Simulation summary

Within GGA-PBEsol, MgVF5 (C2/c) is found to have a total magnetic moment per atom of 0.3 Bohr magnetons per atom. A (110)-cut slab of Rh (~8 Å thick, outermost Rh replaced by Ni) was studied in DFT-LDA, where its total magnetic moment per atom equals 0.3 Bohr magnetons per atom. Within GGA-PBEsol, Fe$_{3}$Ni(010) (Cmmm, #65) (3.9 Å slab) (remark: doubtful) is found to have a total magnetic moment per atom of 2.2 Bohr magnetons per atom. Within GGA-PBEsol, the (110) surface of B2 CoFe (Pm-3m) (7.9 Å film) is found to have a total magnetic moment per atom of 2.2 Bohr magnetons per atom. Within RPBE, a (100)-cut slab of VO$_{2}$ (thickness ≈ 11 Å) is found to have a total magnetic moment per atom of 0.3 Bohr magnetons per atom. Within LDA (VWN), 1T-FeCl2 (P-3m1) is found to have a total magnetic moment per atom of 1.3 Bohr magnetons per atom. Measurements on FeCl2 (R-3m) find a saturation moment per atom of 1.467 μB (single crystal, in a saturating field, 4.2 K, saturation magnetisation above the metamagnetic transition). A free-standing 2D crystal of VPtSSe$_{3}$ (Pm, #6) (2-layer) was studied in PBE+D3(BJ), where its total magnetic moment per atom equals 0.2 Bohr magnetons per atom. The (10-10) surface of CoAl (R-3m) (4.6 Å film) was studied in GGA-PBEsol, where its total magnetic moment per atom equals 0.4 Bohr magnetons per atom. A (10-10) film of AgTiGe (about 12 Å thick (on the ordered crystal's own axes), with Pd for the outermost Ag) was studied in GGA-PBEsol, where its total magnetic moment per atom equals 0.1 Bohr magnetons per atom. Within DFT-LDA, HfMn$_{3}$Fe$_{3}$Ge$_{6}$ (P2, #3) is found to have a total magnetic moment per atom of 0.7 Bohr magnetons per atom. Within GGA-PBEsol, a free-standing 2D crystal of Ti$_{3}$WTe$_{6}$S$_{2}$ is found to have a total magnetic moment per atom of 0.1 Bohr magnetons per atom. Within GGA-PBEsol, HfWV2O8 (Pmmm) is found to have a total magnetic moment per atom of 0.3 Bohr magnetons per atom. Within LDA+U, Mn$_{2}$ZrSnO$_{6}$ (R3, #146) (remark: not the ground state) is found to have a total magnetic moment per atom of 1.0 Bohr magnetons per atom. The (110) surface of PtNi5 (Pmmm) (8.4 Å film) was studied in DFT-LDA, where its total magnetic moment per atom equals 0.6 Bohr magnetons per atom. Fe4AlGeO8 (F-43m) was studied in GGA-PBE, where its total magnetic moment per atom equals 1.2 Bohr magnetons per atom. Sc$_{2}$V(11-20) (P-6m2, #187) (4.7 Å slab) was studied in GGA-PBE, where its total magnetic moment per atom equals 0.6 Bohr magnetons per atom. A (11-20) film of HfZr (about 10 Å thick, with Fe for the outermost Hf) was studied in GGA-PBE, where its total magnetic moment per atom equals 0.0 Bohr magnetons per atom. Within r2SCAN meta-GGA, RuIrCo$_{3}$ (I4mm, #107) is found to have a total magnetic moment per atom of 1.2 Bohr magnetons per atom. Within GGA-PBE, CoNiAl2 (P4/mmm) is found to have a total magnetic moment per atom of 0.1 Bohr magnetons per atom. The (001) surface of bcc Fe (Im-3m) (10.1 Å film) was studied in GGA-PBE, where its total magnetic moment per atom equals 2.4 Bohr magnetons per atom. Within GGA-PBE, CsCl-type CoSi (remark: doubtful) is found to have a total magnetic moment per atom of 0.3 Bohr magnetons per atom. Fe$_{3}$Sn(0001) (P6$_{3}$/mmc, #194) (8.5 Å slab) was studied in r2SCAN meta-GGA, where its total magnetic moment per atom equals 2.0 Bohr magnetons per atom. NiCu$_{3}$(11-20) (R-3m, #166) (3.7 Å slab) was studied in GGA-PBEsol, where its total magnetic moment per atom equals 0.1 Bohr magnetons per atom. MgCu2O3 (Pmmn) was studied in GGA-PBE (remark: doubtful), where its total magnetic moment per atom equals 0.0 Bohr magnetons per atom. A sheet of TiVTe4 (P2/m) (2 layers) was studied in LDA (VWN), where its total magnetic moment per atom equals 0.1 Bohr magnetons per atom. MnP-type CrAs(010) (3.6 Å slab) was studied in GGA-PBE, where its total magnetic moment per atom equals 1.3 Bohr magnetons per atom. LaMnSi2 (Cmcm) was studied in r2SCAN+rVV10, where its total magnetic moment per atom equals 0.5 Bohr magnetons per atom. Experiment gives it a saturation moment per atom of 0.45 μB (powder, 4.2 K, magnetisation extrapolated to infinite field). Within GGA-PBEsol, the (10-10) surface of MnBi (P63/mmc) (14.9 Å film) is found to have a total magnetic moment per atom of 1.8 Bohr magnetons per atom. CuAl$_{2}$O$_{4}$ spinel was studied in DFT-LDA, where its total magnetic moment per atom equals 0.1 Bohr magnetons per atom. A (100) film of TaMo (about 10 Å thick, with W for the outermost Ta) was studied in vdW-DF-cx (remark: doubtful), where its total magnetic moment per atom equals 0.1 Bohr magnetons per atom. Within r2SCAN meta-GGA, Co3Fe (Pm-3m) is found to have a total magnetic moment per atom of 2.0 Bohr magnetons per atom. VTaS$_{4}$ (Cmmm, #65) was studied in GGA-PBE, where its total magnetic moment per atom equals 0.1 Bohr magnetons per atom.